Simulation summary

Compound, Symmetry, Case, Theory, Remark, Result, expt.
AlCu3Pt, "Imm2, no. 44", -, PBEsol+SOC, -, calculated energy gap 0.0 eV, -
RuSn2, "P4/mmm, no. 123", -, OFR2, -, cell volume per atom 20 A^3/atom, RuSn2 (I4/mcm): volume 19.37 Å³/atom (diffraction)
Ga3Ir2Pt, "P4/mmm, no. 123", -, HSE06, -, DOS near E_F (about ±0.2 eV) 0.339 states/eV per atom, -
Ti2ZrRuN4, P-6m2, -, PBEsol, -, lowest zone-center optical phonon frequency (negative if imaginary) -215.2 cm^-1, -
Fe3MgO4, "Pm-3m, no. 221", 120° spin structure, WC, -, DOS near E_F (about ±0.2 eV) 0.876 states/eV per atom; maximum site-projected spin moment 3.333 μ_B; energy relative to the FM-initialized state 169.7 meV per Fe atom, -
CH4N2Se, "Pmc21, no. 26", shear strain of +1.8% between the [100] and [001] directions, r2SCAN, -, harmonic mean of the directional hole effective masses 1.192 m₀, -
Br5ClCs2Zr, "I4mm, no. 107", -, PET-OMAD-S (machine-learned potential), -, incompressibility 11 GPa, -
Hf3Sn, "P63/mmc, no. 194", -, LDA, -, DOS near E_F (about ±0.2 eV) 0.744 states/eV per atom, -
CdLaPTe, "R-3m, no. 166", -, r2SCANh, -, calculated lowest direct bandgap 1.144 eV, -
double perovskite La2LiO6Ta, -, -, revPBE0, -, lowest zone-center optical phonon frequency (negative if imaginary) 58.14 cm^-1, -
CH4N2S, "P21/c, no. 14", P = 8 GPa, r2SCAN+D3(BJ), -, cell volume per atom 9 A^3/atom, CH4N2S (P21/c) at ambient pressure: volume 11.88 Å³/atom (diffraction)
stannite Cu2HgSe4Sn, "I-42m, no. 121", "biaxial ε_∥ = -1.2%, (001) plane", r2SCAN, -, lattice constant a 5.798 Å; lattice constant c 11.67 Å; volumetric mass density 6.454 g/cm^3; mean nearest-neighbour distance 2.466 Å; minimum distance from Hg to its nearest neighbors 2.679 Å; distance from mercury to the furthest atom in its first coordination sphere 2.679 Å, "unstrained Cu2HgSe4Sn (stannite, I-42m): density 6.531 g/cm³ (300 K, X-ray); unstrained Cu2HgSe4Sn (tetragonal, I-42m): a = 5.829, c = 11.418 Å (XRD)"
InGa3Al4N2As6, Cm, -, r2SCAN, -, cell volume per atom 21 A^3/atom, -
Co2Fe7, "P-3m1, no. 164", -, HSEsol, -, DOS near E_F (about ±0.2 eV) 0.258 states/eV per atom; spin polarization around the Fermi energy -32.33 %; maximum site-projected spin moment 2.907 μ_B, -
FeNi3S4, "I-42m, no. 121", -, r2SCAN, -, formation energy per atom -0.4 eV per atom, -
TaNb2Co8Al, R3m, +1% uniaxial strain along [0001], PBEsol, doubtful, magnetic moment 0.0 μ_B/atom, -